First-principles data

When WCo (P-6m2) is calculated with GGA-PBE, the volume is 13.5 A^3/atom.
When monoclinic Bi$_4$Sb$_4$S$_6$Te$_3$Se$_3$ (Pm, no. 6) is calculated with SevenNet-0+D3(BJ) (machine-learned potential), the volume is 27.1 A^3/atom.
We ran GGA-PBE on In (Im-3m) and found that its volume is 27.8 A^3/atom. Experiment gives In (I4/mmm) a volume of 26.14 Å³/atom (diffraction).
We ran GGA-PBEsol on A-type scandium sesquioxide and found that its volume is 10.8 A^3/atom. As measured, Sc2O3 (Ia-3) has a volume of 11.92 Å³/atom (diffraction).
When CdHgTe2 (R3m) is calculated with GGA-PBE, the volume is 36.3 A^3/atom.
We ran revPBE on orthorhombic YAl$_2$InN$_4$ (Pmmm, no. 47) and found that its volume is 11.8 A^3/atom.
We ran LDA on PdAu (R-3m) and found that its volume is 15.4 A^3/atom.
When CoTc3 (Pm-3m) is calculated with MACE-MPA-0 (machine-learned potential), the volume is 13.5 A^3/atom.
When monoclinic In$_2$Al$_5$GaAs$_5$N$_3$ (Pm, no. 6) is calculated with GGA-PBEsol, the volume is 18.4 A^3/atom.
We ran PET-OMAD-S+D3(BJ) (machine-learned potential) on cubic zinc monosulfide and found that its volume is 18.7 A^3/atom. When ZnS (F-43m) is measured, the volume is 19.84 Å³/atom (diffraction).
When CsCl-type ScCd is calculated with PET-MAD-S 1.6 (machine-learned potential), the volume is 22.0 A^3/atom.
When tetragonal Fe$_2$Ni (I4/mmm, no. 139) is calculated with PET-OMat-S (machine-learned potential), the volume is 11.4 A^3/atom.
When orthorhombic GaBSbP (I2$_1$2$_1$2$_1$, no. 24) is calculated with PET-OMat-S (machine-learned potential), the volume is 19.3 A^3/atom.
We ran GGA-PBEsol on monoclinic La$_2$Br$_5$Cl (Pm, no. 6) and found that its volume is 29.5 A^3/atom.
When fluorite-type AuGa$_2$ is calculated with PET-OMAD-S (machine-learned potential), the volume is 18.7 A^3/atom. Experiment gives it a volume of 18.57 Å³/atom (diffraction).
When rhombohedral AlGa$_3$AsP$_3$ (R3m, no. 160) is calculated with GFN1-xTB (tight binding), the volume is 22.4 A^3/atom.
We ran PET-OMAD-S (machine-learned potential) on orthorhombic TiGeSi (Fdd2, no. 43) and found that its volume is 14.6 A^3/atom.
When orthorhombic zirconium titanate (ZrTiO$_4$) (Pmn2$_1$, no. 31) is calculated with PET-MAD-S 1.6+D3(BJ) (machine-learned potential), the volume is 11.5 A^3/atom.
When NaCl-type cerium monotelluride is calculated with SevenNet-0 (machine-learned potential), the volume is 32.4 A^3/atom. In the lab, it shows a volume of 31.95 Å³/atom (diffraction).
We ran GGA-PBEsol on CaZnSi$_2$O$_6$ clinopyroxene and found that its volume is 11.1 A^3/atom. Measurements on it find a volume of 11.10 Å³/atom (298 K, diffraction).
We ran SevenNet-l3i5 (machine-learned potential) on rhombohedral ZnPtAs$_2$ (R3m, no. 160) (remark: doubtful: it relaxed to a cell whose proportions differ from the given one's by over 8%) and found that its volume is 22.6 A^3/atom.
When Ga4AlP2Sb3 (P1) is calculated with r²SCAN, the volume is 25.2 A^3/atom.
When vacancy-ordered double perovskite rubidium chloroplatinate is calculated with MACE-MPA-0 (machine-learned potential), the volume is 30.9 A^3/atom. When it is measured, the volume is 26.81 Å³/atom (diffraction).
When rhombohedral Ni$_4$TiSi$_3$ (R3, no. 146) is calculated with GGA-PBEsol, the volume is 11.7 A^3/atom.